| formula | symmetry | expt. | functional | V/N [Å³ per atom] |
|---|---|---|---|---|
| Ga3Sr3Ge2SbO14 | P321, no. 150 | - | r2SCAN meta-GGA | 14 |
| Cr4K2O13 | P2_1/c, no. 14 | Cr4K2O13 (Pc): volume 16.19 Å³/atom (diffraction) | r2SCAN meta-GGA | 16 |
| PtGe2Se6 | C2/m | - | r2SCAN+D4 | 23 |
| ScRu4Ge2 | P42/mnm | - | GGA-PBEsol | 15 |
| LiSrAs | Pnma | volume 23.13 Å³/atom (295 K, diffraction) | r2SCANh | 23 |
| Rb3Bi2P3O12 | C2/c, no. 15 | - | r2SCAN meta-GGA | 15 |
| ReZn4N5 | Cc, no. 9 | - | HSE06 hybrid DFT | 12 |
| Hf2GaAl | I41md | - | r2SCAN meta-GGA | 19 |
| α-Ce | Fm-3m | Ce (P63/mmc): volume 34.38 Å³/atom (diffraction) | r2SCAN meta-GGA | 25 |
| RuBiSr2O6 | C2/m, no. 12 | - | r2SCAN meta-GGA | 14 |
| Mg8TeO32S7 | Cm, no. 8 | - | r2SCAN0 | 11 |
| Na3MoO4(OH) | Pnma | - | HSE06 hybrid DFT | 14 |
| ZrSc2N2 | Immm, no. 71 | - | r2SCAN meta-GGA | 14 |
| Nb3InO8 | P2_1/m, no. 11 | - | r2SCAN meta-GGA | 16 |
| Co3Th2 | Cmce, no. 64 | - | r2SCAN meta-GGA | 19 |
| Sn11RhGe3SbO32 | Fmm2, no. 42 | - | r2SCAN meta-GGA | 11 |
| MoPO4 | Cmcm | - | r2SCAN meta-GGA | 12 |
| NaAgZnGeO4 | I-4 | - | r2SCAN meta-GGA | 13 |
| Zn2SiSe4 | I-42m, no. 121 | - | HSE06 hybrid DFT | 24 |
| Al8Si3C9 | R-3 | - | r2SCAN meta-GGA | 11 |
| Bi5Pb15Tl7O | R3m, no. 160 | - | r2SCAN+rVV10 | 30 |
| TiScN | P-3m1, no. 164 | - | r2SCAN meta-GGA | 14 |
| Ba4O7 | C2/m, no. 12 | - | HSE06 hybrid DFT | 18 |
| Ac8Mg7Ir4 | P-3 | - | r2SCAN+rVV10 | 33 |
| Th3Te | Cmcm | - | r2SCAN meta-GGA | 31 |
| RbH2S3 | C2 | - | r2SCAN+rVV10 | 24 |
| ScKGeO4 | Pnma, no. 62 | - | r2SCAN+rVV10 | 15 |
| Hg30GdLiSe8S24 | P1, no. 1 | - | r2SCAN+rVV10 | 26 |
| MnHfAs2 | P-3m1, no. 164 | - | r2SCAN meta-GGA | 19 |
| Zn2As2O7 | P2_1/c, no. 14 | Zn2As2O7 (C2/c): volume 12.13 Å³/atom (240 K, diffraction) | r2SCAN meta-GGA | 12 |
| AlBeZnHgCuTe5 | C2, no. 5 | - | r2SCAN+rVV10 | 28 |
| Ni3CoSi4 | Pm, no. 6 | - | r2SCAN meta-GGA | 12 |